Computed values

At the DFT (LDA) level, V2ScYO8 (space group I-4m2, no. 119) shows a V/N of 12.0 Å^3/atom.
At the DFT-r2SCAN level, Al5NbTi2 (space group I4/mmm, no. 139) shows a V/N of 15.8 Å^3/atom.
According to r2SCAN+D3(BJ), Te2As2Se (space group R-3m) has a V/N of 26.4 Å^3/atom.
According to WC, ZrLa2SrO6 (space group R3, no. 146) has a V/N of 15.8 Å^3/atom.
At the DFT-PBEsol level, AuCs5O2Te (space group P4/mmm, no. 123) shows a V/N of 37.7 Å^3/atom.
According to DFT-PBEsol, GaNiSrGe2 (space group I4mm, no. 107) has a V/N of 18.6 Å^3/atom.
Measurements on TaSi2 (P6422) find a volume of 14.47 Å³/atom (diffraction). According to rev-vdW-DF2, TaSi2 (space group Cmcm) has a V/N of 15.1 Å^3/atom.
Measurements on TlF (P4/nmm) at ambient pressure find a volume of 21.91 Å³/atom (diffraction). According to vdW-DF3-opt2, thallous fluoride (space group P4/nmm, no. 129) (under 1 GPa pressure) has a V/N of 20.4 Å^3/atom.
In the lab, GaIr (Pm-3m) shows a volume of 13.55 Å³/atom (diffraction). At the PET-OMAD-S (machine-learned potential) level, B2 GaIr shows a V/N of 13.8 Å^3/atom.
According to PET-OMat-S (machine-learned potential), MoYN3 (space group Ama2, no. 40) has a V/N of 14.8 Å^3/atom.
According to BLYP, Sr2Se3 (space group I4_1md, no. 109) has a V/N of 31.0 Å^3/atom.
At the PET-OMat-S (machine-learned potential) level, Mg4Rb2KCsP4 (space group I4mm, no. 107) shows a V/N of 27.7 Å^3/atom.
According to DFT-PBEsol, InSrCsBr6 (space group P312, no. 149) has a V/N of 41.8 Å^3/atom.
At the DFT-r2SCAN level, SnCrO4 (space group Cmmm, no. 65) shows a V/N of 10.8 Å^3/atom.
At the PET-MAD-S 1.6 (machine-learned potential) level, CaRbCsCl2Br2 (space group I4mm, no. 107) shows a V/N of 36.6 Å^3/atom.
At the DFT (LDA) level, BiHgZn2I3 (space group Pm, no. 6) shows a V/N of 36.6 Å^3/atom.
According to GFN1-xTB (tight binding), Al2InP3 (space group I-4m2, no. 119) (under 8 GPa pressure) has a V/N of 21.1 Å^3/atom.
As measured, InSc3N (Pm-3m) has a volume of 17.60 Å³/atom (diffraction). According to AM05+U, antiperovskite InSc3N has a V/N of 17.3 Å^3/atom.
At the DFT-PBEsol level, NiTiSi2 (space group P4/nmm, no. 129) shows a V/N of 13.0 Å^3/atom.
When PbCdNa2 (F-43m) is measured, the volume is 25.22 Å³/atom (diffraction). At the DFT-PBEsol level, PbCdNa2 (space group F-43m, no. 216) shows a V/N of 24.8 Å^3/atom.
According to r2SCAN+rVV10, PdTeSe (space group P2_1/c, no. 14) (-0.8% [010] uniaxial strain) has a V/N of 22.7 Å^3/atom.
At the MACE-MPA-0 (machine-learned potential) level, Sr5SSe4 (space group I4/mmm) shows a V/N of 30.6 Å^3/atom.
According to rMS-RPBEl, HfCu2BaS4 (space group I222, no. 23) has a V/N of 25.1 Å^3/atom.
According to PET-OMAD-S (machine-learned potential), SiSn (space group Pnnm, no. 58) has a V/N of 26.7 Å^3/atom.
According to DFT-PBEsol, TiTa2Mo (space group Immm) has a V/N of 16.7 Å^3/atom.
According to DFT-HSE06, AgY4La (space group P4/mmm, no. 123) has a V/N of 31.7 Å^3/atom.
At the DFT-PBEsol level, Zn2Hg2Se3Te (space group Cm, no. 8) (-1.2% (001) biaxial strain) shows a V/N of 26.5 Å^3/atom.
According to DFT-r2SCAN, AlIr2Sn2 (space group P-3m1) has a V/N of 18.1 Å^3/atom.
According to rev-vdW-DF2, Sn2Sc2Te5 (space group P-3m1) has a V/N of 31.1 Å^3/atom.
At the DFT (LDA) level, La2Mg3Ba (space group P4/mmm, no. 123) (-4.5% [110] uniaxial strain) shows a V/N of 30.6 Å^3/atom.
At the SevenNet-l3i5 (machine-learned potential) level, In2MgGeO6 (space group R-3, no. 148) shows a V/N of 11.5 Å^3/atom.
At the r2SCAN-L level, Sr2MgAl (space group P4mm) shows a V/N of 34.3 Å^3/atom.